Calculated properties

Crystal, Space group, System, Functional, Remark, Volume [Å³ per atom], measured
alpha-Al4SiC4, -, (0001)-plane biaxial strain: -2%, PET-OMAD-S+D3(BJ) (machine-learned potential), -, 11, "unstrained Al4SiC4 (P63mc): volume = 11.20 Å³/atom (298 K, diffraction)"
ordered Ag2Si0.5Ge0.5S3, #8, at a pressure of 8 GPa, SOGGA, -, 18, -
Ti2NbNi3Cu3Al3, Imm2, at 20 GPa, DFT (PBEsol), -, 12, -
Cr3Ge5Se2Te6, #8, -, PET-OMat-S (machine-learned potential), -, 25, -
Mg4ScAlO7, #194, -, SevenNet-0 (machine-learned potential), -, 12, -
Ta2WMo6, #12, uniaxial strain ∥ [001]: -2%, EAM (force field), -, 16, -
La2Nb2C3, #12, -, PET-OMat-S (machine-learned potential), -, 18, -
CrTeBr, #160, -, rVV10, -, 27, -
Ba3Be3As2PH3, R3, +1.6% biaxial strain in the (10-10) plane, PET-OMAD-S (machine-learned potential), -, 18, -
Cr4Mg, #87, -, OFR2, -, 12, -
RbNiO6I, P312, -, HSE06 hybrid DFT, -, 15, -
Co9AgCu2, #2, -, DFT (PBEsol), -, 11, -
ordered PbS0.2Te0.4Se0.4, #44, uniaxial strain ∥ [010]: +1%, PET-OMAD-S (machine-learned potential), -, 30, -
HfCr2In, #123, -, OFR2, not the ground state, 17, -
LaOs2Zn2C, #123, -, HSE12, -, 16, -
ordered Zr0.8Ti0.2Mg, #123, (001)-plane biaxial strain: +2%, PET-OMAD-S (machine-learned potential), -, 21, -
TlCuSe, P63/mmc, -, r2SCAN meta-GGA, -, 24, -
La2PdPtGe2N2, #115, uniaxial strain ∥ [110]: +0.8%, PET-OMat-S (machine-learned potential), -, 18, -
Ag2AuIn, #123, -, AM05, -, 18, -
Cs2NaFeI6, #164, -, DFT-LDA, -, 37, -
xenon tetrafluoride, #87, -, r²SCAN+D3(BJ), -, 16, -
Sc8ZrN6, #148, at a pressure of 3 GPa, DFT (PBEsol), -, 14, -
TaSn2, #181, -, r2SCAN meta-GGA, -, 21, TaSn2 (Fddd): volume = 22.04 Å³/atom (diffraction)
Mg2Al2Te5, P-3m1, -, rev-vdW-DF2, -, 30, -
Ta4RuAu, #123, -, PET-OMat-S (machine-learned potential), doubtful: it relaxed to a cell whose proportions differ from the given one's by over 8%, 18, -
In4SbAs3Si4S4, #160, -, PET-OMat-S (machine-learned potential), -, 26, -
Pt2Al3, P-3m1, -, HSE06 hybrid DFT, -, 16, -
NiIr2Si2, #164, -, optB88-vdW, -, 14, -
Ru3Ni3Ge2Si2, #8, (010)-plane biaxial strain: -0.5%, SevenNet-l3i5 (machine-learned potential), -, 14, -
Sc3RuIr2Al3, #189, -, vdW-DF3-opt1, -, 16, -
Cu3NbTe4, I-42m, -, PET-OMAD-S (machine-learned potential), -, 26, -
In4CuO7, #12, at a pressure of 4 GPa, DFT (PBEsol), -, 13, -